Task: estimate the SevenNet-0 (machine-learned potential) result for Ga₄SbP₃As₂ [Cm, no. 8] (+2% biaxial strain in the (001) plane) (remark: doubtful: it relaxed to a cell whose proportions differ from the given one's by over 8%).
Answer: energy relative to the unstrained cell 4.710 meV/atom and mean in-plane stress, positive in tension 1.619 GPa

Task: estimate the DFT-PBEsol result for CoPt2NiSi4 [Pm].
Answer: formation energy -0.70 eV per atom

Q: What does PBE+D3(BJ) give for BiTeCl [P6₃mc, no. 186]?
A: The lattice constant a is 4.245 Å, the lattice constant c is 12.46 Å, the density is 6.357 g/cm³, the mean distance to the nearest neighbour is 2.990 Å, the shortest distance from Bi to its first shell of neighbours is 2.976 Å and the longest distance from Bi to its first shell of neighbours is 3.019 Å.
Experiment gives it a = 4.241 Å.

Q: What does MACE-MPA-0 (machine-learned potential) give for SrSi2 [I4/mmm]?
A: The formation energy is 0.07 eV per atom.
In experiments on SrSi2 (I41/amd), the formation enthalpy is -120.9 kJ/mol (298 K, Knudsen effusion mass spectrometry and weight loss).

Q: What does DFT-PBEsol give for a freestanding sheet of TiSnSSe₃ (+2% uniaxial strain along a shortest lattice vector)?
A: The density of states within about 0.2 eV of the Fermi level is 0.231 states/eV per atom, the energy relative to the unstrained cell is 2.505 meV/atom and the uniaxial stress, positive in tension is 1.068 N/m.

Q: What does DFT (r2SCAN) give for YSc₂AlN₄ [R3̄m, no. 166]?
A: The computed smallest direct gap is 1.694 eV.

Q: What does rVV10 give for MnPS₄ [C2/m, no. 12]?
A: The mean distance from the Mn site to its 6 nearest neighbours is 2.490 Å.

Q: What does GFN1-xTB (tight binding) give for GeSi3 [R3m]?
A: The volume is 22.5 Å³ per atom.

Task: estimate the GW (G0W0@PBE) result for InGaS₂ [P6₃mc, no. 186] (on the lattice of InGaSe2).
Answer: computed band gap 1.23 eV

Q: What does PET-OMat-S (machine-learned potential) give for RuMoN₂ [P3̄m1, no. 164] (remark: without LO-TO splitting)?
A: The highest zone-center phonon is 483 cm⁻¹.

Q: What does DFT-PBE give for chalcopyrite ZnSnP₂?
A: The formation energy is -0.17 eV per atom.
As measured, it has a formation enthalpy of -86.6 kJ/mol.

Task: estimate the DFT (LDA) result for Cd4CBr4 [I4/mmm].
Answer: volume 19.8 Å³ per atom

Q: What does r²SCAN+rVV10 give for ZrSnO₄ [Cmmm, no. 65]?
A: The computed smallest direct gap is 2.808 eV.

Q: What does PBE+D3(BJ) give for AgCu₂In [Pm, no. 6]?
A: The density of states within about 0.2 eV of the Fermi level is 0.325 states/eV per atom.

Task: estimate the DFT-PBE result for a sheet of GaGe2SbS5 (on the lattice of ScGe2SbS5).
Answer: electron effective mass 0.18 electron masses

Q: What does GW (G0W0@PBE) give for Cu₂InGaO₄ [P3̄m1, no. 164]?
A: The computed band gap is 1.63 eV.